First-principles data

double perovskite EuBa2SbO6 by GGA-PBEsol => volume per atom 15 Å³ per atom [expt.: volume = 15.29 Å³/atom (diffraction)]
FeSiO3 orthopyroxene by LDA (remark: it relaxed far from the starting structure; in its own antiferromagnetic order) => net spin moment 0.0 μB/atom
C49 ZrSi2 by PBE+D3 => bulk modulus B0 137 GPa
InCdCsTe3 (C2/c, no. 15), r2SCAN+rVV10 optimized structure by CAM-B3LYP => calculated energy gap 4.5 eV [expt.: band gap = 1.78 eV (monoclinic)]